MnP2GeS6, sheet / GGA-PBEsol / largest atomic spin magnetic moment 4.085 μB
barium iron tin oxide BaFe2SnO6 (R3) / PBE+U / largest atomic spin magnetic moment 4.062 μB
titanium bismuth scandium oxide TiBiSc2O6 (R3) / revPBE / largest atomic spin magnetic moment 0.189 μB
Ba2 F2 Fe1 Ga1 O4 (I4/mmm), with the lattice vectors of Ba2ScGaO4F2 / r²SCAN / largest atomic spin magnetic moment 4.076 μB
Cl2 Ni1 O2 Sn1, 2D slab / rSCAN / largest atomic spin magnetic moment 1.606 μB
Cr7Ag6O14 (R-3) / PBE+U / largest atomic spin magnetic moment 2.970 μB
CuCrS2 (R3m), +2% biaxial strain in the (0001) plane, other dimensions held / LDA / largest atomic spin magnetic moment 2.814 μB [measured: unstrained CuCrS2 (R3m): ordered moment 2.37 μB (for Cr, by neutron diffraction)]
tetragonal Ba2CoSi2O7, spins antiparallel between neighbouring (100) planes / GGA-PBEsol / largest atomic spin magnetic moment 2.527 μB / energy difference ΔE relative to the calculation started from ferromagnetic (FM) order -11.84 meV per Co atom
NiSeO3 (Pnma) / PBE+U / largest atomic spin magnetic moment 1.790 μB [measured: ordered moment 2.11 μB (for Ni, 2.3 K, neutron powder diffraction)]
magnesium vanadium oxide Mg2V3O8 (P31c) / PBE+U / largest atomic spin magnetic moment 1.030 μB
strontium rhenium chromium oxide Sr4ReCrO8 (P4/mmm) / PBE+U / largest atomic spin magnetic moment 2.710 μB
Cd2 Cr1 O6 P1 (Cmcm) / PBE+U / largest atomic spin magnetic moment 2.920 μB
sodium platinum iron oxide NaPtFeO3 (Fddd) / r²SCAN / largest atomic spin magnetic moment 4.030 μB
rubidium potassium vanadium oxide RbK2VO3 (P213) / r²SCAN / largest atomic spin magnetic moment 0.000 μB
strontium iridium chromium oxide Sr2IrCrO6 (P4/mmm) / r²SCAN / largest atomic spin magnetic moment 2.560 μB
strontium manganese nickel fluoride SrMnNiF7 (C2) / PBE+U / largest atomic spin magnetic moment 3.820 μB
Mg3CoF8 (Cmmm), +2% biaxial strain in the (100) plane / PBE+U / largest atomic spin magnetic moment 2.756 μB
nickel aluminum oxide Ni3Al2O6 (Pnnm) / PBE+U / largest atomic spin magnetic moment 1.790 μB
tetragonal CaMnO3 / GGA-PBEsol / largest atomic spin magnetic moment 2.484 μB [measured: CaMnO3 (orthorhombic perovskite, Pnma): ordered moment 2.75 μB (for Mn)]
F1 Li2 Mn1 O2 (Cc), (001) plane strained biaxially by -1% / GGA-PBEsol / largest atomic spin magnetic moment 3.599 μB / E_strain 1.539 meV atom⁻¹ / average of the two in-plane principal stresses (tension taken as positive) -2.262 GPa
silver chromium fluoride Ag4CrF7 (F-43m) / r²SCAN / largest atomic spin magnetic moment 2.880 μB
Li2Ti2VO7 (P21/m) / PBE+U / largest atomic spin magnetic moment 1.030 μB
monoclinic CuF2 (P21/c), -1.5% uniaxial strain parallel to [001] / r²SCAN (remark: not the ground state) / largest atomic spin magnetic moment 0.788 μB [measured: CuF2 (P21/c): ordered moment 0.75 μB (for Cu, at 1.9 K, by neutron diffraction, on a powder)]
rubidium sodium iron oxide RbNa7Fe2O6 (C2/m) / PBE+U / largest atomic spin magnetic moment 3.680 μB